PET-MAD-S 1.6 (machine-learned potential) predicts that hexagonal ZnMgSe2 [P63mc, hexagonal] (+2.4% biaxial strain in the (0001) plane) has an energy relative to the unstrained cell of 8.523 meV/atom and a mean in-plane stress, positive in tension of 2.245 GPa.
DFT (PBEsol) predicts that orthorhombic MgLiN (remark: without LO-TO splitting) has a highest zone-center phonon of 610 cm-1.
PBE0@PBE gives hexagonal MoWSe4 [P-6m2, hexagonal] a calculated smallest direct gap of 2.647 eV. In experiments on MoWSe4 (alloy, P63/mmc), the smallest direct gap is 1.6 eV (80 K, reflectance).
PET-OMAD-S (machine-learned potential) gives trigonal ZrHf2BC2 [P3m1, trigonal] (+2% uniaxial strain along [0001]) an energy relative to the unstrained cell of 4.498 meV/atom and a uniaxial stress, positive in tension of 5.642 GPa.
DFT (PBEsol) predicts that orthorhombic Pd5CuP2As2 [Fmm2, orthorhombic] has a longest distance from Cu to its first shell of neighbours of 2.826 Å.
DFT (PBEsol) gives CuAu-ordered AlGaAs2 [P-4m2, tetragonal] a calculated band gap of 1.0 eV.
vdW-DF-cx predicts that gamma-AlTi (at 6 GPa) has a resistivity times mean free path, ρλ (in the basal plane) of 7.810 10⁻¹⁶ Ω m² and a resistivity times mean free path, ρλ (along c) of 9.953 10⁻¹⁶ Ω m².
revPBE gives L12 Pd3Fe [Pm-3m] a mean Fermi velocity of 3.111 10⁵ m/s, a spin polarisation near the Fermi level of -46.65 % and a largest spin moment on one atom of 3.274 μB. In experiments on Pd3Fe (Pm-3m), the ordered moment is 2.86 μB (Cu3Au type, for Fe).
DFT (PBEsol) predicts that calcite-type NaNO3 (remark: without LO-TO splitting) has a highest zone-center phonon of 1413 cm-1. In the lab, NaNO3 (R-3c) shows a highest zone-centre phonon of 1384 cm⁻¹ (powder, film, micro-Raman).
DFT (PBEsol) gives tetragonal Hf2PbSrO6 [P4/mmm, tetragonal] a lattice constant a of 4.100 Å, a lattice constant c of 8.205 Å, a density of 9.002 g/cm³ and a mean distance to the nearest neighbour of 2.216 Å.
HSE06@PBE predicts that a 2D slab of GaIn5S6 (on the lattice of In5GaSe6) has an electron affinity of 4.8 eV.
PET-OMat-S (machine-learned potential) gives rhombohedral GaIn3O6 [R3, rhombohedral] a volume of 12 Å³/atom.
MACE-MPA-0 (machine-learned potential) gives monoclinic AlGaB2N4 [Cm, monoclinic] (-2% biaxial strain in the (100) plane) an energy relative to the unstrained cell of 10.62 meV/atom and a mean in-plane stress, positive in tension of -10.43 GPa.
SevenNet-0 (machine-learned potential) predicts that tausonite (TiSrO3) (-1.2% uniaxial strain along [111]) has a volume of 12 Å³/atom. When unstrained TiSrO3 (Pm-3m) is measured, the volume is 11.91 Å³/atom (diffraction).
DFT (PBEsol) gives α-TeO2 [P41212, tetragonal] (-2.4% uniaxial strain along [110]) an energy relative to the unstrained cell of 3.734 meV/atom and a uniaxial stress, positive in tension of -3.203 GPa.
r2SCANh predicts that monoclinic InCuLa4O8 [C2/m, monoclinic] has a calculated band gap of 1.2 eV.
DFT (PBEsol) gives half-Heusler FeTaSb [F-43m, cubic] (+1% biaxial strain in the (001) plane) a static dielectric constant of 36.
r2SCAN meta-GGA gives orthorhombic PbZrSrBaO6 [Pmm2, orthorhombic] a calculated smallest direct gap of 2.512 eV.
DFT (PBE) gives monoclinic Al5Co [P2/m, monoclinic] (+1% biaxial strain in the (001) plane) a density of states within about 0.2 eV of the Fermi level of 0.390 states/eV per atom, an energy relative to the unstrained cell of 1.165 meV/atom and a mean in-plane stress, positive in tension of 1.454 GPa.
PW91 predicts that cubic NaI [Fm-3m, cubic] (at 1 GPa) has a calculated smallest direct gap of 3.755 eV. As measured, NaI (Fm-3m) at ambient pressure has a band gap of 5.9 eV.
DFT (PBEsol) gives trigonal Sn2Ge5Pb [P3m1, trigonal] a density of states within about 0.2 eV of the Fermi level of 0.257 states/eV per atom.
DFT (PBE) predicts that trigonal AlIn2AsSb2 [P3m1, trigonal] (-1.6% biaxial strain in the (0001) plane) (remark: doubtful) has a density of states within about 0.2 eV of the Fermi level of 0.051 states/eV per atom.
MACE-MPA-0 (machine-learned potential) predicts that K2Ca2AsP [P4mm] has an elastic constant C44 of 4.59 GPa, a Poisson's ratio (Hill average) of 0.311, a longitudinal speed of sound in a polycrystal of 4.013 km/s, a transverse speed of sound in a polycrystal of 2.102 km/s and an elastic Debye temperature of 220.7 K.
DFT (PBE) gives orthorhombic Ru8La3B6 [Fmmm, orthorhombic] a volume of 14 Å³/atom.